When LaAuO3 (P21/m, no. 11) is calculated with r²SCAN, the volume is 15.8 Å3/atom. Measurements on LaAuO3 (Pbcm) find a volume of 15.02 Å³/atom (diffraction). When B2 PrZn is calculated with r²SCAN, the elastic stiffness constant C11 is 80.6 GPa, the elastic stiffness constant C12 is 41.6 GPa and the elastic stiffness constant C44 is 37.5 GPa. When LaPdCuSi2 (I-4m2) is calculated with r²SCAN, the volume-specific absorption cross-section σ_abs/V of a small sphere in H₂O (400–700 nm) is 19 μm²/μm³ and the volume-specific absorption cross-section σ_abs/V of a small sphere in H₂O (700–1350 nm) is 8.2 μm²/μm³. When CuSn4 (P4/mmm, no. 123) is calculated with r²SCAN, the volume-specific absorption cross-section σ_abs/V of a small sphere in H₂O (400–700 nm) is 7.7 μm²/μm³ and the volume-specific absorption cross-section σ_abs/V of a small sphere in H₂O (700–1350 nm) is 1.4 μm²/μm³.